Calculated properties

SCAN+rVV10 predicts that beta-AgMgSb (space group P4/nmm, #129) ((100) in-plane biaxial strain of +0.75%) has a volume per atom of 21.9 Å³/atom. In experiments on unstrained AgMgSb (I-4c2), the volume is 22.27 Å³/atom (diffraction).

r²SCAN gives Ni2B (space group P63/mmc, #194) a volume per atom of 9.1 Å³/atom. Experiment gives Ni2B (I4/mcm) a volume of 8.82 Å³/atom (diffraction).

optPBE-vdW gives Pd2K4S3O3 (space group Cm, #8) a volume per atom of 19.8 Å³/atom.

r²SCAN+SOC gives Zr2TiHfN (space group Pmmm, #47) a volume per atom of 17.4 Å³/atom.

HSE gives CuAg2C3N3S3 (space group Cm) (+2.4% biaxial strain in the (001) plane) a calculated minimum vertical band gap of 3.469 eV, an elastic strain energy of 3.099 meV atom⁻¹ and a mean in-plane stress (negative in compression) of 0.917 GPa.

HSE gives K2TeBr4I2 (space group I4/m, #87) ((001) in-plane biaxial strain of +1.5%) a calculated minimum vertical band gap of 2.742 eV.

PET-OMat-S (machine-learned potential) gives CuAgIn2Se2Te2 (space group P1) (remark: without LO-TO splitting) a highest optical phonon frequency at Γ of 186 cm⁻¹.

r²SCAN+rVV10 gives NiPt7 (space group Fm-3m, #225) ((001) in-plane biaxial strain of +1%) (remark: doubtful) a net magnetization of 0.40 μB per atom.